Computed values

SnSi2O6 (#21) (at 4 GPa) was studied in PBE, where its lattice constant a equals 5.228 Å, its lattice constant c equals 5.872 Å, its density equals 3.152 g/cm³, its mean distance to the nearest neighbour equals 1.657 Å and its mean distance from the Sn site to its 4 nearest neighbours equals 1.929 Å.

Within PBEsol, ordered Si0.5Ge0.5 (#119) (-1.6% biaxial strain in the (001) plane) is found to have a lattice constant a of 3.860 Å, a lattice constant c of 16.82 Å, a density of 4.004 g/cm³, a mean distance to the nearest neighbour of 2.375 Å, a shortest distance from Si to its first shell of neighbours of 2.355 Å and a longest distance from Si to its first shell of neighbours of 2.383 Å.

Cd5Se2Te3 (I-4m2) was studied in PBEsol, where its lattice constant a equals 4.484 Å, its lattice constant c equals 31.49 Å, its density equals 5.785 g/cm³, its mean distance to the nearest neighbour equals 2.716 Å, its shortest distance from Te to its first shell of neighbours equals 2.790 Å and its longest distance from Te to its first shell of neighbours equals 2.794 Å.

Within PBEsol, Te (Pm-3m) (at 1.5 GPa) is found to have a lattice constant a of 3.126 Å, a density of 6.936 g/cm³, a mean distance to the nearest neighbour of 3.126 Å, a shortest distance from Te to its first shell of neighbours of 3.126 Å, a longest distance from Te to its first shell of neighbours of 3.126 Å and a change in volume of -2.372 %. In experiments on Te (hcp) at ambient pressure, the density is 6240 kg/m³.

Hf3SnS8 (#164) was studied in PBE+D3(BJ), where its lattice constant a equals 3.615 Å, its lattice constant c equals 23.09 Å, its density equals 5.786 g/cm³, its mean distance to the nearest neighbour equals 2.546 Å, its shortest distance from S to its first shell of neighbours equals 2.539 Å and its longest distance from S to its first shell of neighbours equals 2.567 Å.

Within rev-vdW-DF2, WMoTe4 (P-6m2) (at 6 GPa) is found to have a lattice constant a of 3.448 Å, a lattice constant c of 13.34 Å, a density of 9.552 g/cm³, a mean distance to the nearest neighbour of 2.705 Å, a shortest distance from W to its first shell of neighbours of 2.710 Å and a longest distance from W to its first shell of neighbours of 2.710 Å.

Within PBE, Sc3P2 (#83) (-1.5% biaxial strain in the (001) plane) is found to have a lattice constant a of 9.957 Å, a lattice constant c of 3.805 Å, a density of 3.466 g/cm³, a mean distance to the nearest neighbour of 2.597 Å, a shortest distance from Sc to its first shell of neighbours of 2.540 Å and a longest distance from Sc to its first shell of neighbours of 3.031 Å.

Within PBE, ReSTe (#216) is found to have a lattice constant a of 10.16 Å, a density of 8.757 g/cm³, a mean distance to the nearest neighbour of 2.505 Å, a shortest distance from Te to its first shell of neighbours of 2.823 Å and a longest distance from Te to its first shell of neighbours of 2.823 Å. In experiments on it, a = 10.044 Å (296 K, diffraction).